Hf5MoN6 [P-62m, No. 189], (10-10) surface plane, thickness t = 9.2 Å by PBEsol => density of electronic states g(E) within roughly 0.2 eV on either side of the Fermi level 0.488 states/eV per atom
Ca2Ir2InSn3 [Cm] by LDA => density of electronic states g(E) within roughly 0.2 eV on either side of the Fermi level 0.408 states/eV per atom
TiPtGe2 [Pmc21, No. 26], (010) surface plane, thickness t = 19.3 Å by r2SCAN+rVV10 => density of electronic states g(E) within roughly 0.2 eV on either side of the Fermi level 0.555 states/eV per atom
ZnVO3 [Pnma, No. 62], (001) surface plane, thickness t = 5.0 Å by AM05 => density of electronic states g(E) within roughly 0.2 eV on either side of the Fermi level 0.269 states/eV per atom, spin polarisation near the Fermi level 99.83 %, highest spin magnetic moment among all atomic sites 0.973 Bohr magnetons
Co2Ga2Ge [P-3m1, No. 164] by HSE06 => density of electronic states g(E) within roughly 0.2 eV on either side of the Fermi level 0.436 states/eV per atom
Zr5Ru [C2/m, No. 12] by HSE06 => density of electronic states g(E) within roughly 0.2 eV on either side of the Fermi level 0.920 states/eV per atom
LaPdAuSn2 [P4/nmm, No. 129] by PBEsol => density of electronic states g(E) within roughly 0.2 eV on either side of the Fermi level 0.402 states/eV per atom
Al [P4132], (001) surface, 10.4 Å film by r2SCAN => density of electronic states g(E) within roughly 0.2 eV on either side of the Fermi level 0.399 states/eV per atom
Zr2PS2 [R-3m], sheet, 2 layers by BEEF-vdW => density of electronic states g(E) within roughly 0.2 eV on either side of the Fermi level 0.392 states/eV per atom
W5Ir4Ni [P4/mmm, No. 123], (101) surface plane, thickness t = 10.8 Å by SOGGA => density of electronic states g(E) within roughly 0.2 eV on either side of the Fermi level 0.769 states/eV per atom
PdNiSn, film with its surfaces parallel to the (010) planes, around 9 Å in thickness, indices relative to the ordered structure's axes, outermost Pd exchanged for Ag by PBEsol => density of electronic states g(E) within roughly 0.2 eV on either side of the Fermi level 0.443 states/eV per atom
Ta3W2Mo [Cmmm, No. 65], (010) surface plane, thickness t = 20.3 Å by r2SCAN+SOC => density of electronic states g(E) within roughly 0.2 eV on either side of the Fermi level 0.774 states/eV per atom
V2WFe [Fm-3m, No. 225], (110) surface plane, thickness t = 8.3 Å by r2SCAN (remark: doubtful) => density of electronic states g(E) within roughly 0.2 eV on either side of the Fermi level 0.845 states/eV per atom
HfCu2 [P6/mmm, No. 191], (11-20) surface plane, thickness t = 8.4 Å by HSE03 (remark: doubtful) => density of electronic states g(E) within roughly 0.2 eV on either side of the Fermi level 0.607 states/eV per atom
Nb2Pd [I4/mcm, No. 140], (101) surface plane, thickness t = 6.0 Å by BEEF-vdW => density of electronic states g(E) within roughly 0.2 eV on either side of the Fermi level 1.085 states/eV per atom
Sc8Ta [I4/mmm] by HSE03 => density of electronic states g(E) within roughly 0.2 eV on either side of the Fermi level 1.036 states/eV per atom
Hf4AlP [P4/mcc, No. 124], (101) surface plane, thickness t = 4.1 Å by MVS => density of electronic states g(E) within roughly 0.2 eV on either side of the Fermi level 0.694 states/eV per atom
PdAuCuSn2, (11-20) film, about 9 Å thick (on the ordered crystal's own axes) by HSEsol => density of electronic states g(E) within roughly 0.2 eV on either side of the Fermi level 0.299 states/eV per atom
DyRuAsO [P4/nmm, No. 129] by PBEsol => density of electronic states g(E) within roughly 0.2 eV on either side of the Fermi level 2.036 states/eV per atom, spin polarisation near the Fermi level -87.58 %, highest spin magnetic moment among all atomic sites 4.737 Bohr magnetons; vs experimental value: DyRuAsO (Pmmn): ordered moment 7.6 μB (for Dy, give or take 0.1, at 1.5 K, by neutron diffraction, on a polycrystal)
ZrTiSi4 [Pmma, No. 51], (110) surface plane, thickness t = 7.6 Å by HSE06 => density of electronic states g(E) within roughly 0.2 eV on either side of the Fermi level 0.251 states/eV per atom
Ta4Mo3 [C2/m, No. 12], (100) surface plane, thickness t = 5.1 Å by PBEsol => density of electronic states g(E) within roughly 0.2 eV on either side of the Fermi level 1.095 states/eV per atom
Hf2VC3 [P-3m1, No. 164] by r2SCAN => density of electronic states g(E) within roughly 0.2 eV on either side of the Fermi level 0.362 states/eV per atom
PtPd4Bi [C2/m, No. 12], (010) surface plane, thickness t = 8.5 Å by r2SCAN+SOC => density of electronic states g(E) within roughly 0.2 eV on either side of the Fermi level 0.762 states/eV per atom
Zn2ZrGe2 [Cmcm, No. 63], (110) surface plane, thickness t = 11.2 Å by SG4 => density of electronic states g(E) within roughly 0.2 eV on either side of the Fermi level 0.391 states/eV per atom
ScGeTe3 [P21/m] by r2SCAN => density of electronic states g(E) within roughly 0.2 eV on either side of the Fermi level 0.380 states/eV per atom
EuGa2Al2 [I4/mmm, No. 139], (100) surface plane, thickness t = 6.3 Å by PBEsol (remark: doubtful) => density of electronic states g(E) within roughly 0.2 eV on either side of the Fermi level 1.304 states/eV per atom, spin polarisation near the Fermi level 59.42 %
PtAl, film with its surfaces parallel to the (110) planes, ca. 9 Å thick, outermost aluminum exchanged for silicon by PBEsol => density of electronic states g(E) within roughly 0.2 eV on either side of the Fermi level 0.413 states/eV per atom
Sc2GeN [P63/mmc, No. 194], (11-20) surface plane, thickness t = 8.0 Å by r2SCAN => density of electronic states g(E) within roughly 0.2 eV on either side of the Fermi level 0.612 states/eV per atom
Pd2InGa [P4/mmm, No. 123], (110) surface plane, thickness t = 6.5 Å by PBEsol (remark: doubtful) => density of electronic states g(E) within roughly 0.2 eV on either side of the Fermi level 0.615 states/eV per atom
SrScIn [P4/nmm, No. 129] by OFR2 => density of electronic states g(E) within roughly 0.2 eV on either side of the Fermi level 0.467 states/eV per atom
HfB2, film with its surfaces parallel to the (10-11) planes, ca. 15 Å thick, outermost hafnium exchanged for zirconium by r2SCAN => density of electronic states g(E) within roughly 0.2 eV on either side of the Fermi level 0.168 states/eV per atom
V7Sn [I4/mmm, No. 139], (100) surface plane, thickness t = 8.5 Å by PBEsol => density of electronic states g(E) within roughly 0.2 eV on either side of the Fermi level 1.438 states/eV per atom